lithium metathiogermanate (Cc) by SevenNet-0 (machine-learned potential) → E_form -0.90 eV atom⁻¹
antiperovskite InLu3N (Pm-3m) by CHGNet 0.3.0 (machine-learned potential) → average volume per atom 20.6 Å^3/atom [measured: volume 20.39 Å³/atom (diffraction)]